As measured, Cs1 Cu2 I3 (Cmcm) has a volume of 35.30 Å³/atom (diffraction). Within DFT (PBEsol), Cs1 Cu2 I3 in Cmcm is found to have an average volume per atom of 34.5 Å³ per atom. Fe1 Li2 Ni3 O8 in R$\bar{3}$m ((0001)-plane biaxial strain: +0.75%) was studied in DFT-LDA, where its average volume per atom equals 8.9 Å³ per atom. Measurements on Re1 S1 Te1 (F-43m) find a volume of 21.11 Å³/atom (296 K, diffraction). Re1 S1 Te1 in F$\bar{4}$3m was studied in DFT (PBE), where its average volume per atom equals 22.0 Å³ per atom. As measured, MgO (Fm-3m) has a volume of 9.33 Å³/atom (298 K, diffraction). sodalite-type MgO was studied in DFT-LDA, where its average volume per atom equals 14.1 Å³ per atom.